Simulation summary

* BN (No. 216), substitutional Zn impurity at the B site, q = -1: HSE06 Zn–N interatomic distance (4 closest N neighbours) 1.81 Å, spring constant along the Zn–N axis for each of the 4 nearest N atoms 19.9 eV/Å²
* m-ZrO2, H_i center, charge 0, spin 1/2, about C1 symmetry, nucleus: Zr with 7 O at 2.08 to 2.26 Å, 3.24 Å from the atom with the most spin: HSE06 (remark: hardly checked against measurements for such a metal; this charge is never the stable one; much of the isotropic part may be the PAW potential's error; the isotropic part is numerically unsure by about 3 MHz; the orbital term is left out, and may be large; the isotropic part lacks core polarization) smallest-magnitude principal value of the ⁹¹Zr hyperfine tensor 11.3 MHz, zirconium-91 principal hyperfine coupling (intermediate in magnitude) 26.7 MHz, ⁹¹Zr hyperfine interaction tensor eigenvalue of greatest magnitude 31.0 MHz
* amorphous HfO2 with 6.7 OH per nm², reaction OH* + MeSO3H → O3SMe* + H2O (MeSO3H = methanesulfonic acid), 1.19 nm² cell: ωB97M-V//r²SCAN+rVV10 (remark: not checked against measurements; one patch of a glass that a learned potential made; other bonds change too) ΔE_rxn (separated reactants → separated products) -0.20 eV, desorption energy of the gaseous by-product 1.96 eV
* N interstitial at the coincidence-lattice interface between RuAl(110) and Ti(0001), one solute atom per 1.26 nm², matched at 10:18 surface cells, rotated by 5.3°, Ti strained by -2.2% and -4.2%: r2SCAN (remark: not checked against measurements; an idealized interface, with no sites tried inside the Ti; the conductor would break within itself first) ΔE_FS of an interstitial solute, bulk RuAl site to RuAl fracture surface (negative if bound) -1.39 eV
* WC (P-6m2): r2SCAN unit-cell edge length a 2.913 Å, unit-cell edge length c 2.836 Å, formation enthalpy (against diamond) -0.23 eV/atom [lab value: a = 2.906, c = 2.837 Å (hexagonal WC, ceramic, X-ray diffraction)]
* antipolar orthorhombic Pbca HfO2 with cation fractions of 12.5% aluminum and 12.5% niobium, stress-free, one quasi-random Hf24Al4Nb4O64 cell: LDA (remark: not checked against measurements) calculated E_g (counting any defect levels) 2.92 eV
* iridium (211) surface with adsorbed Al(CH3), 1.09 nm² cell: rev-vdW-DF2 work function of the adsorbate-covered surface at 9.1 per nm² 4.39 eV, q_Bader per adsorbate (average, 9.1 nm⁻²) 1.33 e, work function of the adsorbate-covered surface at 11.0 per nm² 4.26 eV, q_Bader per adsorbate (average, 11.0 nm⁻²) 1.34 e
* solid In(C9H11F6N2O)(Me)2 (C9H11F6N2O has SMILES CN(C)CCN=C(C=C([O-])C(F)(F)F)C(F)(F)F), molecular crystal, space group P21/c, 4 formula units per primitive cell, an ordered model of a disordered crystal: PBE0-D4//rev-vdW-DF2 (remark: the same calculation in rev-vdW-DF2 missed its lab check on differences between like compounds) electronic energy change on sublimation (no vibrational terms) 96.7 kJ/mol, ΔH_sub(298 K) 90.8 kJ/mol, D4 dispersion correction to the static sublimation energy 93.6 kJ/mol
* the reaction MoO2Br2* + H* → MoO2Br* + HBr* on Mo(110): RPBE//rev-vdW-DF2 (remark: only an estimate, as no saddle converged; the top lies below the separated reactants or products) E_a relative to separately adsorbed reactants 2.07 eV
* HfZrO4 (Pc), nearest-neighbor H_i–C_O pair, polar orthorhombic phase, Hf and Zr in alternate (001) planes, charge +3, at a 3-fold site of O, C1 symmetry, local vibrational mode: the 4th highest of 5: r2SCAN (remark: its lab check passed, but had no case like this; the structure may be metastable in r2SCAN) ¹²C→¹³C isotope shift of the harmonic frequency for the defect's C atom -22.6 cm⁻¹, harmonic wavenumber shift Δν for ¹⁸O-for-¹⁶O substitution at one oxygen atom 1.44 Å from the defect's carbon -14.0 cm⁻¹
* self-trapped holes (peroxide, charge state +2) in amorphous In-Ga-O (In:Ga = 3:1), on atoms within a few Å of an O site at the top of the valence band, originally bonded to In at 2.05 Å, In at 2.14 Å, In at 2.19 Å: HISS (remark: a learned potential made the glass; not checked against measurements, and a related check on crystals missed; a single hole may be bound too weakly; one site in one model; a lower form of another sort isn't counted) effective correlation energy U_eff -1.71 eV
* oxygen vacancy, low-density amorphous InGaZnO4, 5.53 g/cc, 168-atom sample no. 6: r2SCAN (remark: a learned potential made the glass; not checked against measurements) average relative energy across all O sites, each only locally relaxed, with the most stable configuration found as zero, charge +2 1.81 eV, standard deviation of the energy among all O sites at charge state +2 after local relaxation only 0.75 eV